DFT results

compound, symmetry, system, functional, remark, result, expt.
fluorite-type Sn2Pt, -, -1% (111) biaxial strain, r2SCAN+SOC, -, volume 22.5 Å^3/atom, unstrained Sn2Pt (Fm-3m): volume 22.25 Å³/atom (diffraction)
RuWTaTi, P4mm, -, DFT (r2SCAN), -, ab-plane ρ × λ 9.660 10⁻¹⁶ Ω m²; ρλ along the c-axis 13.30 10⁻¹⁶ Ω m², -
Ba3S2Se, P-3m1, -, DFT-LDA, -, reciprocal of the direction-averaged inverse hole effective mass 0.507 m0; VRH shear modulus G 26.36 GPa; isotropic Young's modulus in the Voigt–Reuss–Hill (VRH) scheme 66.97 GPa; elastic tensor component C11 81.75 GPa; elastic tensor component C12 27.00 GPa, -
Lu3GeS2, P-3m1, -, DFT (PBEsol), -, electrical resistivity at 300 K 34.3 uOhm cm, -
InPd6Ti, P4/mmm, -, SCAN, -, D(E) averaged from about 0.2 eV below to about 0.2 eV above EF 0.417 states/eV per atom, -
PtRhTa, P6_3/mmc, -, PET-MAD-S 1.6 (machine-learned potential), without LO-TO splitting, maximum zone-center phonon frequency (no LO-TO splitting) 204 cm^-1, -
Ba2AuO2Cl, R-3m, -1% biaxial strain in the (11-20) plane, DFT-LDA, -, calculated energy gap 2.19 eV, -
LiRbCl2, P4/nmm, under uniaxial strain of +0.8% in the [001] direction, DFT (r2SCAN), -, softest optical mode frequency at q = 0 (negative if unstable) 40.42 cm^-1; average electronic part of the relative permittivity 2.433; long-wavelength refractive index n∞ averaged over polarisation directions 1.560; Δn (ne − no) -0.017, -
BiKRbCs, F-43m, -, PET-MAD-S 1.6+D3(BJ) (machine-learned potential), -, compression modulus 14 GPa, -
MoSi2-type PdTi2, I4/mmm, -, DFT (PBEsol), -, volume 15.5 Å^3/atom, volume 16.00 Å³/atom (diffraction)
Nb10FeCo, I4/mmm, -, DFT (r2SCAN), -, theoretical density 8.531 g/cc; mean nearest-neighbour distance 2.782 Å; lattice parameter a 4.600 Å; lattice constant c 19.20 Å; mean Fe–neighbor distance (8 nearest neighbors) 2.736 Å; mean Co–neighbor distance (8 nearest neighbors) 2.736 Å, -
BeCd2HgSe4, Pmm2, -, DFT (PBEsol), -, softest optical mode frequency at q = 0 (negative if unstable) 25.10 cm^-1; mean κ_lat (T = 300 K) 1.940 W/m-K; isotropic average of the lattice thermal conductivity tensor at 300 K in the absence of isotopic disorder 1.962 W/m-K, -
SrPtO3, Imma, "+2% biaxial strain in the (100) plane, other dimensions held", DFT (PBEsol), -, softest optical mode frequency at q = 0 (negative if unstable) 71.19 cm^-1, -
D022 Pd3V, I4/mmm, +2% (001) biaxial strain, DFT (PBEsol), -, volume 14.3 Å^3/atom, unstrained Pd3V (I4/mmm): volume 14.34 Å³/atom (diffraction)
SnZnCu2O4, C2/m, -, DFT (PBEsol), doubtful: two programs disagree under PBEsol, mean κ_lat (T = 300 K) 9.552 W/m-K; isotropic average of the lattice thermal conductivity tensor at 300 K in the absence of isotopic disorder 9.701 W/m-K, -
Ba2Zn3CdO6, C2, -, r2SCAN+D3(BJ)-ATM, -, effective mass of electrons 0.31 m0, -